{"formula": "Ba3Nb2TiO9", "sg": "P-3m1, #164", "case": "pressurized to 5 GPa", "xc": "r2SCAN meta-GGA", "volume [Å³/atom]": 13}
{"formula": "HfCo6Ge6", "sg": "P6/mmm, #191", "case": "(10-10) in-plane biaxial strain of -0.8%", "xc": "DFT (PBEsol)", "volume [Å³/atom]": 13}
{"formula": "Cu4HF3", "sg": "Pm-3m, #221", "xc": "r2SCAN meta-GGA", "volume [Å³/atom]": 11}
{"formula": "Ag7Zn3", "sg": "C2/m, #12", "case": "(001) in-plane biaxial strain of -2%", "xc": "r2SCAN+D4", "volume [Å³/atom]": 16}
{"formula": "Si7Ge2Sn5", "sg": "R3m, #160", "case": "pressurized to 3 GPa", "xc": "r2SCAN meta-GGA", "volume [Å³/atom]": 24}
{"formula": "Ca2TiO4", "sg": "P4122", "case": "+0.5% uniaxial strain along [001]", "xc": "r2SCAN meta-GGA", "volume [Å³/atom]": 14}
{"formula": "Mg2Hf2Ti", "sg": "I4/mmm, #139", "xc": "DFT (PBEsol)", "volume [Å³/atom]": 21}
{"formula": "MnNi2In3", "sg": "P4/mmm", "xc": "PET-OMat-S (machine-learned potential)", "volume [Å³/atom]": 16}
{"formula": "WMoRu2", "sg": "P4/mmm", "xc": "DFT (PBEsol)", "volume [Å³/atom]": 14}
{"formula": "Ca2Fe2Ge2N", "sg": "C2/m", "xc": "DFT (PBEsol)", "volume [Å³/atom]": 16}
{"formula": "Cs3ScBr6", "sg": "Fm-3m, #225", "xc": "DFT (PBEsol)", "volume [Å³/atom]": 42}
{"formula": "LiCa2RuO6", "sg": "I4/m, #87", "case": "+1.6% uniaxial strain parallel to [110]", "xc": "PET-OMat-S (machine-learned potential)", "volume [Å³/atom]": 11}
{"formula": "La2CrAlO6", "sg": "P4/mmm", "xc": "r2SCAN meta-GGA", "remark": "not the ground state", "volume [Å³/atom]": 11}
{"formula": "Mg2Au2Ga", "sg": "P4/mbm, #127", "xc": "DFT-LDA", "volume [Å³/atom]": 18}
{"formula": "SiCl3", "sg": "R-3, #148", "xc": "r2SCAN+D3(BJ)", "volume [Å³/atom]": 28}
{"formula": "Mg3HgZn2S6", "sg": "Cm, #8", "xc": "DFT (PBEsol)", "volume [Å³/atom]": 22}
{"formula": "C18H10Cl2", "sg": "P-1, #2", "case": "pressurized to 4 GPa", "experiment": "C18H10Cl2 (P-1) at ambient pressure: volume = 10.80 Å³/atom (293 K, diffraction)", "xc": "HSE06+D3(BJ)", "volume [Å³/atom]": 9}
{"formula": "Nb4W2Ta3", "sg": "P-3m1, #164", "xc": "PET-OMat-S (machine-learned potential)", "volume [Å³/atom]": 18}
{"formula": "Na3Zn", "sg": "Fm-3m", "xc": "PET-OMAD-S (machine-learned potential)", "volume [Å³/atom]": 27}
{"formula": "Fe3GeO4", "sg": "I-42m", "case": "at 6 GPa", "xc": "DFT (PBEsol)", "remark": "not the ground state", "volume [Å³/atom]": 12}
{"formula": "Ba4SbTe2I", "sg": "I4/mmm, #139", "xc": "r2SCAN meta-GGA", "volume [Å³/atom]": 45}
{"formula": "Rb3CoH6", "sg": "Fm-3m, #225", "case": "pressurized to 3 GPa", "xc": "DFT (PBEsol)", "volume [Å³/atom]": 14}
{"formula": "Al4B2N2As3P", "sg": "P1, #1", "case": "pressurized to 10 GPa", "xc": "DFT (PBEsol)", "volume [Å³/atom]": 14}
{"formula": "Ga2AlP3", "sg": "Cm, #8", "case": "pressurized to 1 GPa", "xc": "WC", "volume [Å³/atom]": 20}